Calculated properties

Task: estimate the PBE result for S in Pm-3m, #221 ([111] axis strained uniaxially by +1.5%) (remark: doubtful: the k-mesh, or the interpolation on it, may be too coarse).
Answer: V/N 17 Å³/atom
Measurements on unstrained S (Fddd) find a volume of 25.32 Å³/atom (diffraction).

Task: estimate the MACE-MPA-0 (machine-learned potential) result for RhCo in P-6m2, #187 ((11-20)-plane biaxial strain: +1%).
Answer: V/N 13 Å³/atom